{"formula": "indium gallium aluminum phosphide InGaAl₂P₄", "sg": "P3m1, trigonal", "case": "P3m1 order with 40% unlike pairs", "xc": "GFN1-xTB (tight binding)", "volume [A^3/atom]": 22.7}
{"formula": "GaN₅O₁₄", "sg": "I4̄, tetragonal", "case": "+1.5% biaxial strain in the (001) plane", "xc": "r2SCAN+D3(BJ)", "volume [A^3/atom]": 12.3, "lab value": "unstrained GaN5O14 (C2): volume = 12.78 Å³/atom (173 K, diffraction)"}